Computed values

ZrCrAs (space group Pnma); MACE-MPA-0 (machine-learned potential); lowest optical phonon at the zone centre (negative if imaginary) 87.83 cm⁻¹
Al7PSb6 (space group I-4m2); N12; lowest optical phonon at the zone centre (negative if imaginary) -56.99 cm⁻¹
Pt3Cu4Sn (space group C2/m), in the Pt3Pd4Sn lattice; PBEsol; density of states within about 0.2 eV of the Fermi level 0.357 states/eV per atom
CaAu2GeS2Se2 (space group C2), (100)-plane biaxial strain: +1.2%; LDA; calculated band gap 0.93 eV
Ni3Ag3Ga2 (space group Pmmm); r2SCAN; volume 13.8 Å³ per atom
Mn2GeAl (space group P4/mmm); PBEsol+DMFT; largest lasting moment of a d shell in the paramagnet 1.234 μB; largest instantaneous moment of a d shell 2.231 μB; mass enhancement of the quasiparticles 2.527
In2Ga4Te3S3 (space group Cm); optB88-vdW; formation energy -0.51 eV per atom
hexagonal delafossite ScCuO2, +1.5% strain along [0001], no Poisson relaxation; M06-2X (remark: doubtful: the step to a band edge, which was taken from another method's bands, may not hold here); calculated smallest direct gap 7.078 eV [measured: unstrained ScCuO2 (3-layer polytype, R-3m): optical gap 3.88 eV (powder, UV-vis absorption spectra)]
Sc6AsN5 (space group P31m), (0001)-plane biaxial strain: -0.5%; HSE06; lattice constant a 6.306 Å; lattice constant c 5.481 Å; density 3.648 g/cm³; mean distance to the nearest neighbour 2.125 Å; shortest distance from As to its first shell of neighbours 2.564 Å; longest distance from As to its first shell of neighbours 2.790 Å
C6H2Cl2N2O (space group P2_12_12_1); rVV10; shear modulus (Hill average) 5.11 GPa; Young's modulus (Hill average) 13.63 GPa; Poisson's ratio (Hill average) 0.333
ErSBr (space group Pmmn); PET-OMat-S+D3(BJ) (machine-learned potential) (remark: without LO-TO splitting); highest zone-center phonon frequency 313 cm⁻¹
Cu5Li4 (space group I4/mmm); PET-OMat-S (machine-learned potential); lowest optical phonon at the zone centre (negative if imaginary) 124.3 cm⁻¹